{"compound": "InCo", "space_group": "Pm-3m, cubic", "method": "PW91", "magnetic moment [Bohr magnetons per atom]": 0.21}
{"compound": "SrCuNiF6", "space_group": "P-31c, trigonal", "method": "PBE+U", "magnetic moment [Bohr magnetons per atom]": 0.11}
{"compound": "RhCoAl2", "space_group": "P4/mmm, tetragonal", "method": "r²SCAN+rVV10", "magnetic moment [Bohr magnetons per atom]": 0.09}
{"compound": "Nd2CuO4 (neodymium copper oxide)", "space_group": "I4/mmm, tetragonal", "system": "+4.5% uniaxial strain parallel to [100]", "method": "PBEsol", "magnetic moment [Bohr magnetons per atom]": 0.80}
{"compound": "Zr3Nb2Cr3N8", "space_group": "Pm, monoclinic", "system": "lattice fixed to that of Ti3Nb2Cr3N8", "method": "HSE06", "magnetic moment [Bohr magnetons per atom]": 0.43}
{"compound": "Fe5Co3Ni2", "space_group": "Cmmm, orthorhombic", "method": "PBEsol", "magnetic moment [Bohr magnetons per atom]": 1.83}
{"compound": "MnS2 (manganese disulphide)", "space_group": "Pnnm, orthorhombic", "system": "under biaxial strain of +4.5% in the (001) plane, other dimensions fixed", "method": "PBE", "magnetic moment [Bohr magnetons per atom]": 0.00}
{"compound": "TlVSi2O6", "space_group": "C2/c, monoclinic", "method": "PBE+U", "magnetic moment [Bohr magnetons per atom]": 0.20}
{"compound": "CoFe", "space_group": "Pm-3m, cubic", "method": "PBE", "magnetic moment [Bohr magnetons per atom]": 2.19, "observed": "saturation moment per atom = 2.42 μB (ordered alloy)"}
{"compound": "Cr3CoO6", "space_group": "Pc, monoclinic", "method": "r2SCAN", "magnetic moment [Bohr magnetons per atom]": 0.30}
{"compound": "CoRh2O4 (cobalt rhodium oxide)", "space_group": "Fd-3m, cubic", "system": "under 2 GPa pressure", "method": "PBE", "magnetic moment [Bohr magnetons per atom]": 0.43}
{"compound": "CrFe2Si", "space_group": "Fm-3m, cubic", "method": "WC", "magnetic moment [Bohr magnetons per atom]": 0.50, "observed": "saturation moment per atom = 0.525 μB (polycrystal, 5 K, SQUID magnetometry)"}
{"compound": "TaMnPtAl", "space_group": "F-43m, cubic", "method": "WC", "magnetic moment [Bohr magnetons per atom]": 0.16}
{"compound": "L12 VPd3", "method": "PBEsol", "remark": "not the ground state", "magnetic moment [Bohr magnetons per atom]": 0.31}
{"compound": "Re2S3Te", "space_group": "P3m1, trigonal", "method": "PBE+D3(BJ)", "magnetic moment [Bohr magnetons per atom]": 0.07}
{"compound": "Cs4V2S5", "space_group": "Cm", "method": "PBE", "magnetic moment [Bohr magnetons per atom]": 0.36}